First-principles data

At the r2SCAN+rVV10 level, Pb4SnS5 in I4/mmm shows a volume of 25.8 Å³ per atom.

According to DFT (r2SCAN), YTi4N6 in Cmcm has a volume of 10.5 Å³ per atom.

According to DFT (r2SCAN), Na2Si2H in C2/c has a volume of 19.0 Å³ per atom.

According to r2SCAN+rVV10, Ni8Si2As in C2/m has a volume of 11.0 Å³ per atom.

At the hybrid DFT (HSE06) level, BiCuOSe in P4/nmm shows a volume of 17.3 Å³ per atom.

According to HSE06+D3, Sb4As2S3 in P-3m1 has a volume of 23.0 Å³ per atom.

At the r2SCAN+rVV10 level, Sr8HgBi5 in I-4 shows a volume of 36.9 Å³ per atom.

In experiments on TiTe2 (P-3m1), the volume is 26.76 Å³/atom (diffraction). According to r2SCAN+rVV10, 1T-TiTe2 in P-3m1 has a volume of 27.5 Å³ per atom.

According to DFT (PBEsol), Cu6InGe in Pmm2 has a volume of 12.9 Å³ per atom.

At the DFT (r2SCAN) level, AcTiGe3 in P63/mmc shows a volume of 21.5 Å³ per atom.

At the DFT (r2SCAN) level, Cs3ErTe3 in C2/m shows a volume of 53.6 Å³ per atom.

At the HSEsol level, SrZrSe3 in Pnma shows a volume of 25.1 Å³ per atom.